Calculated properties

* stannic oxide (SnO₂) (No. 137): SevenNet-l3i5 (machine-learned potential) mean atomic volume 11.9 Å3/atom; vs measured: SnO2 (P42/mnm): volume = 11.92 Å³/atom (diffraction)
* bismuth trioxide (Bi₂O₃) (No. 43), biaxial ε∥ = +2%, (010) plane: DFT-PBEsol mean atomic volume 16.8 Å3/atom; vs measured: unstrained Bi2O3 (P-421c): volume = 16.91 Å³/atom (diffraction)
* VWO₅ (No. 31): MACE-MPA-0 (machine-learned potential) mean atomic volume 13.5 Å3/atom
* Ga₆N₅P (No. 8): GFN1-xTB (tight binding) mean atomic volume 14.6 Å3/atom
* Li2Zn2AlSb (R3m), +1% uniaxial strain along [0001]: DFT (LDA) mean atomic volume 17.6 Å3/atom
* TiSi (Cmmm), +2.25% biaxial strain in the (001) plane: DFT-PBEsol mean atomic volume 14.5 Å3/atom
* TlScS₂ (No. 194): DFT-PBEsol mean atomic volume 22.2 Å3/atom
* gallium(III) arsenide (GaAs) (No. 194): PET-MAD-S 1.6 (machine-learned potential) mean atomic volume 19.2 Å3/atom; vs measured: GaAs (F-43m): volume = 22.59 Å³/atom (diffraction)
* GaAlPSb (No. 156): PET-OMAD-S (machine-learned potential) mean atomic volume 24.4 Å3/atom
* MgCd₅Se₃Te₃ (No. 156), +1% [0001] uniaxial strain: DFT-PBEsol mean atomic volume 31.1 Å3/atom
* tin carbide (SnC) (No. 186): DFT-PBEsol mean atomic volume 15.9 Å3/atom
* GeSi₂O₆ (No. 21), biaxial ε∥ = -1.2%, (001) plane: DFT-PBEsol mean atomic volume 14.5 Å3/atom